First-principles data

We ran GGA-PBEsol on AlIr [P3m1] and found that its ρ_ab (phonon-limited, 300 K) is 17.82 uOhm cm, its c-axis resistivity due to electron-phonon scattering at 300 K is 42.78 uOhm cm, its λ is 0.520 and its mean free path of electrons at 300 K is 4.794 nm.
We ran r2SCAN meta-GGA on AuIn2Pd5 [I4/mmm] and found that its ρ_ab (phonon-limited, 300 K) is 10.20 uOhm cm, its c-axis resistivity due to electron-phonon scattering at 300 K is 7.436 uOhm cm, its λ is 0.162 and its mean free path of electrons at 300 K is 19.02 nm.
When AuRh3 [P-6m2] is calculated with r2SCAN meta-GGA, the ρ_ab (phonon-limited, 300 K) is 23.17 uOhm cm, the c-axis resistivity due to electron-phonon scattering at 300 K is 28.55 uOhm cm, the λ is 0.702 and the mean free path of electrons at 300 K is 2.600 nm.
We ran r2SCAN meta-GGA on SbSc2 [P4/nmm] and found that its ρ_ab (phonon-limited, 300 K) is 33.82 uOhm cm, its c-axis resistivity due to electron-phonon scattering at 300 K is 194.0 uOhm cm, its λ is 0.272 and its mean free path of electrons at 300 K is 4.332 nm.
We ran r2SCAN meta-GGA on C4NbW3 [P-6m2] and found that its ρ_ab (phonon-limited, 300 K) is 19.71 uOhm cm, its c-axis resistivity due to electron-phonon scattering at 300 K is 72.05 uOhm cm, its λ is 0.349 and its mean free path of electrons at 300 K is 7.685 nm.
We ran r2SCAN meta-GGA on Hf4InGeN2 [P-6m2] and found that its ρ_ab (phonon-limited, 300 K) is 26.20 uOhm cm, its c-axis resistivity due to electron-phonon scattering at 300 K is 65.86 uOhm cm, its λ is 0.626 and its mean free path of electrons at 300 K is 4.893 nm.
We ran GGA-PBEsol on GaHf2Sb3 [P-4m2] (lattice parameters set to Hf2SnSb3 values) and found that its ρ_ab (phonon-limited, 300 K) is 39.79 uOhm cm, its c-axis resistivity due to electron-phonon scattering at 300 K is 130.0 uOhm cm, its λ is 0.612 and its mean free path of electrons at 300 K is 4.420 nm.
When Al [Fm-3m] (uniaxial strain ε = -2.4% along [111]) is calculated with r2SCAN meta-GGA (remark: doubtful: the cell may not be fully relaxed), the ρ_ab (phonon-limited, 300 K) is 1.970 uOhm cm, the c-axis resistivity due to electron-phonon scattering at 300 K is 2.104 uOhm cm, the λ is 0.359 and the mean free path of electrons at 300 K is 28.76 nm. When unstrained Al (Fm-3m) is measured, the resistivity is 2.82 μΩ cm (300 K), the resistivity is 2.65 μΩ cm (293 K) and the electron–phonon coupling constant is 0.38 (by McMillan's formula, inverted McMillan formula from Tc and the Debye temperature).
We ran r2SCAN meta-GGA on ordered In0.5Al0.5Y2Zn [R-3m] and found that its ρ_ab (phonon-limited, 300 K) is 46.23 uOhm cm, its c-axis resistivity due to electron-phonon scattering at 300 K is 64.51 uOhm cm, its λ is 0.256 and its mean free path of electrons at 300 K is 6.761 nm.
We ran r2SCAN meta-GGA on BaPdSn3 [I4mm] and found that its ρ_ab (phonon-limited, 300 K) is 17.46 uOhm cm, its c-axis resistivity due to electron-phonon scattering at 300 K is 28.16 uOhm cm, its λ is 0.355 and its mean free path of electrons at 300 K is 10.53 nm.
We ran r2SCAN meta-GGA on HfMo2N4Nb [P3m1] (remark: doubtful) and found that its ρ_ab (phonon-limited, 300 K) is 73.72 uOhm cm, its c-axis resistivity due to electron-phonon scattering at 300 K is 634.2 uOhm cm, its λ is 2.256 and its mean free path of electrons at 300 K is 1.335 nm.
We ran GGA-PBEsol on BeAu2 [I4/mmm] and found that its ρ_ab (phonon-limited, 300 K) is 7.086 uOhm cm, its c-axis resistivity due to electron-phonon scattering at 300 K is 7.054 uOhm cm, its λ is 0.428 and its mean free path of electrons at 300 K is 12.62 nm.